DFT results

| compound | space group | system | experiment | method | remark | result |
|---|---|---|---|---|---|---|
| ordered Ga0.75Al0.25P0.75As0.25 | P3m1 | - | - | HSE | - | calculated minimum direct band gap 1.816 eV |
| ordered Hf0.5Zr0.5GeO4 | I-4 | - | - | GGA-PBE | doubtful: it includes the strain energy of another functional's geometry | E_f -2.52 eV atom⁻¹ |
| WO2Cl2 | Pmc21 | under uniaxial strain of -3% in the [100] direction | unstrained WO2Cl2 (Cc): band gap 2.8 eV (UV-vis diffuse reflectance) | GGA-PBEsol | - | calculated minimum direct band gap 1.927 eV |
| Sr2ZrRuO6 | I4/m | under uniaxial strain of +2.4% in the [100] direction | - | rev-vdW-DF2 | - | density of electronic states g(E) within roughly 0.2 eV on either side of the Fermi level 0.271 states/eV per atom; spin polarization near EF -92.23 %; maximum spin magnetic moment on a single atom 1.409 μB |
| ordered Ge0.5Si2.5N4 | Pm | under uniaxial strain of +1.6% in the [100] direction, other dimensions fixed | - | GGA-PBE | - | axial stress under uniaxial loading (tensile positive) 5.765 GPa |
| Li8HfO6 | R-3 | - | - | HSE06@PBE | - | calculated energy gap 7.33 eV |
| Ge2Si2C | R3m | -3% biaxial strain in the (0001) plane, other dimensions held | - | optB86b-vdW | - | density of electronic states g(E) within roughly 0.2 eV on either side of the Fermi level 0.202 states/eV per atom |
| ScNbC2 | R-3m | -0.5% equibiaxial strain in (0001) | - | GGA-PBE | - | a-axis length 3.186 Å; unit cell dimension c 15.96 Å; density ρ 5.745 g/cm3; mean NN distance 2.250 Å; shortest C–X distance (X in the first shell) 2.228 Å; first-shell C bond distance (max.) 2.314 Å |
| Hg6TeS2Se3 | Cm | - | - | GGA-PBE | - | density ρ 7.281 g/cm3; mean NN distance 2.571 Å; a-axis length 23.04 Å; lattice parameter b 4.281 Å; unit cell dimension c 7.550 Å; lattice parameter β (conventional cell) 91.04 ° |
| Mg5Zn2O7 | Immm | - | - | GGA-PBEsol | - | reciprocal of the direction-averaged inverse hole effective mass 1.561 m_0 |
| Mg2TiSiO6 | R3 | under uniaxial strain of +3% in the [0001] direction | - | PBE0 | doubtful: it includes the strain energy of another functional's geometry | strain energy Es 12.63 meV per atom |
| GaAlN2 | R3m | +1% biaxial strain in the (11-20) plane | - | GGA-PBEsol | - | lowest ω_opt(Γ) (< 0 if imaginary) 175.8 1/cm |
| ordered In0.5Ga0.25Al0.25P | R3m | under uniaxial strain of -2.4% in the [11-20] direction | - | GFN1-xTB (tight binding) | - | cell volume per atom 23.6 Å³/atom |
| LaYAu2Bi4 | P4mm | - | - | SCAN | doubtful: it includes the strain energy of another functional's geometry | E_f -0.67 eV atom⁻¹ |
| wurtzite GaAs | P63mc | - | GaAs (F-43m): volume 22.59 Å³/atom (diffraction) | PBE+D3(BJ) | - | cell volume per atom 23.2 Å³/atom |
| Pd2Si | P63/mmc | at 4.5 GPa | - | AM05 | - | density of electronic states g(E) within roughly 0.2 eV on either side of the Fermi level 0.436 states/eV per atom |
| NbC | P63/mmc | - | NbC (Fm-3m): volume 11.16 Å³/atom (diffraction) | PET-OMAD-S (machine-learned potential) | - | cell volume per atom 11.2 Å³/atom |
| ordered InSe0.5S0.5 | R3m | - | - | PBE+D3(BJ) | - | electron effective mass m* 0.10 m_0 |
| NbTeF2 | P4/mmm | - | - | GGA-PBEsol | - | cell volume per atom 22.0 Å³/atom |
| ordered Zr0.5Hf0.5O2 | I-4m2 | keeping the ZrTiO4 lattice | - | HSE | - | calculated minimum direct band gap 6.170 eV |
| beta-Sn | I41/amd | +2% equibiaxial strain in (001) | unstrained Sn (I41/amd): volume 27.06 Å³/atom (298 K, diffraction) | GFN1-xTB (tight binding) | - | cell volume per atom 23.0 Å³/atom |
| Pb5CdTe6 | C2/m | under uniaxial strain of -2% in the [100] direction | - | GGA-PBEsol | - | first-shell Cd bond distance (max.) 3.060 Å; average lateral strain 0.670 % |
| Cs2O | Pnnm | - | Cs2O (R-3m): band gap 2.0 eV (approximate) | HSE | - | calculated energy gap 2.05 eV |
| CoRhNi2Cu2 | Pmm2 | - | - | GGA-PBEsol | - | density of electronic states g(E) within roughly 0.2 eV on either side of the Fermi level 1.269 states/eV per atom; spin polarization near EF -57.93 %; maximum spin magnetic moment on a single atom 1.705 μB |